Within DFT (PBEsol), cubic Mg4TeS3 (space group #221) is found to have a compression modulus of 68 GPa.
Within PET-MAD-S 1.6 (machine-learned potential), monoclinic Sn3GeF8 (space group #5) is found to have a compression modulus of 15 GPa.
Within PET-OMAD-S (machine-learned potential), monoclinic Ag5CuSn2 (space group #6) is found to have a compression modulus of 96 GPa.
Within MACE-MPA-0 (machine-learned potential), Lu2ScTaO7 (space group Ama2) is found to have a compression modulus of 149 GPa.
monoclinic BPS2O2 (space group #5) was studied in DFT (PBEsol), where its compression modulus equals 50 GPa.
orthorhombic ZrTiPb2 (space group #51) was studied in PET-MAD-S 1.6 (machine-learned potential) (remark: doubtful), where its compression modulus equals 83 GPa.
orthorhombic Ga3BNP3 (space group #38) was studied in MACE-MPA-0 (machine-learned potential), where its compression modulus equals 66 GPa.
tetragonal PtAu (space group #123) was studied in DFT (r2SCAN), where its compression modulus equals 208 GPa.
Within MACE-MPA-0 (machine-learned potential), Al2B4P5N (space group C222) is found to have a compression modulus of 119 GPa.
Within DFT (PBEsol), monoclinic NaLi3Al4O8 (space group #5) is found to have a compression modulus of 91 GPa.
rhombohedral YTiO3 (space group #161) was studied in SevenNet-l3i5 (machine-learned potential), where its compression modulus equals 141 GPa. In the lab, YTiO3 (orthorhombic perovskite (GdFeO3 type), Pnma) shows a bulk modulus of 163 GPa (295 K, synchrotron powder XRD in diamond-anvil cell).
Within MACE-MPA-0 (machine-learned potential), orthorhombic CoPt (space group #51) is found to have a compression modulus of 229 GPa.
Within PET-OMat-S+D3(BJ) (machine-learned potential), triclinic Rb2Au2ICl5 (space group #1) is found to have a compression modulus of 14 GPa.
tetragonal Hf4ZrN5 (space group #139) was studied in PET-OMat-S (machine-learned potential), where its compression modulus equals 252 GPa.
monoclinic magnesium metagermanate (space group #12) was studied in MACE-MPA-0 (machine-learned potential), where its compression modulus equals 110 GPa. When MgGeO3 (R-3) is measured, the bulk modulus is 180 GPa (single crystal, high-pressure single-crystal X-ray diffraction).
cubic TaNb (space group #221) was studied in DFT (PBEsol), where its compression modulus equals 195 GPa.